Simulation summary

- monoclinic In3AlP4 (space group Cm): r2SCAN volume 24.3 Å^3/atom
- tetragonal Zn6Cu2CO (space group P4/mmm): PBE volume 14.1 Å^3/atom
- monoclinic CaLa2TiO6 (space group P21/c), -1.5% uniaxial deformation along [010]: PBEsol volume 13.3 Å^3/atom
- Zr5Sn3O (space group P63/mcm): r2SCAN volume 19.8 Å^3/atom
- siderite (FeCO3) (space group R-3c), ε_biax = -2% in the (11-20) plane: SevenNet-0 (machine-learned potential) volume 10.0 Å^3/atom [lab value: unstrained FeCO3 (R-3c): volume = 9.75 Å³/atom (diffraction)]
- orthorhombic Sr4MoVO8 (space group Cmmm): PBE+U volume 14.3 Å^3/atom
- orthorhombic HfZr3O8 (space group Amm2), ε_biax = -1.5% in the (001) plane: PET-OMat-S+D3(BJ) (machine-learned potential) volume 11.0 Å^3/atom
- hexagonal IrRhPt6 (space group P-6m2), ε_biax = -3.6% in the (0001) plane: r2SCAN volume 14.5 Å^3/atom
- trigonal TiW2AlCo8 (space group P3m1): PBEsol volume 11.7 Å^3/atom
- orthorhombic Pb4SSe2Te (space group Pmm2), at a pressure of 4.5 GPa: optB86b-vdW volume 27.6 Å^3/atom
- triclinic Al5InWO12 (space group P1), ε_biax = +1% in the (001) plane: PET-OMat-S (machine-learned potential) volume 10.0 Å^3/atom
- In5AlP6 (space group P-4m2), at 1.5 GPa: GFN1-xTB (tight binding) volume 25.1 Å^3/atom
- TiO2-II (space group Pbcn), +1.5% biaxial strain in the (010) plane: vdW-DF-cx volume 10.4 Å^3/atom [lab value: unstrained TiO2 (P42/mnm): volume = 10.39 Å³/atom (diffraction)]
- fcc Cu, at a pressure of 8 GPa: PBEsol volume 10.9 Å^3/atom [lab value: Cu (Fm-3m) at ambient pressure: volume = 11.83 Å³/atom (diffraction)]
- β-Si3N4 (space group P63/m), ε_biax = +0.75% in the (0001) plane: PET-MAD-S 1.6 (machine-learned potential) volume 10.5 Å^3/atom [lab value: unstrained Si3N4 (P63/m): volume = 10.40 Å³/atom (295 K, diffraction)]
- HfTi3Si4 (space group Pm): PBEsol volume 15.2 Å^3/atom